| Compound | Symmetry | System | experiment | Functional | Volume [Å³ per atom] |
|---|---|---|---|---|---|
| CdMgTeS | Pm, No. 6 | - | - | r2SCAN+D3(BJ) | 28.5 |
| NbPtAl2 | P4/mmm | - | - | r2SCAN-L | 15.6 |
| SnPb4Te5 | R-3m, No. 166 | - | - | PET-OMAD-S (machine-learned potential) | 32.9 |
| Bi3Pd2Fe2Zr4Sb | C2, No. 5 | - | - | DFT (r2SCAN) | 20.9 |
| strontium stannate | R-3, No. 148 | - | SrSnO3 (Pnma): volume 13.07 Å³/atom (diffraction) | DFT (r2SCAN) | 14.7 |
| TaMo5 | P-1 | - | - | PET-MAD-S 1.6 (machine-learned potential) | 16.1 |
| germania | C2, No. 5 | - | GeO2 (P42/mnm): volume 9.23 Å³/atom (diffraction) | DFT (PBEsol) | 16.3 |
| SnAl3Ru4 | Im-3m, No. 229 | - | - | DFT (r2SCAN) | 14.1 |
| MgPd2Ag | P4/mmm | - | - | hybrid DFT (HSE06) | 16.0 |
| Pd2La2SiAs | P-6m2, No. 187 | - | - | rev-vdW-DF2 | 22.7 |
| KGaS3 | Cmc21 | - | - | DFT (r2SCAN) | 26.5 |
| CuZrGe2 | P4/nmm, No. 129 | - | - | DFT (r2SCAN) | 16.5 |
| Ti2HfGeO8 | Cmmm, No. 65 | - | - | PET-OMAD-S (machine-learned potential) | 10.6 |
| Al3Li2NiY3 | P-62m, No. 189 | - | - | DFT (r2SCAN) | 20.2 |
| AgSbS | C2/m, No. 12 | pressurized to 3 GPa | - | DFT (PBEsol) | 21.3 |
| TiW2Si2C5 | P3m1, No. 156 | - | - | hybrid DFT (HSE06) | 11.8 |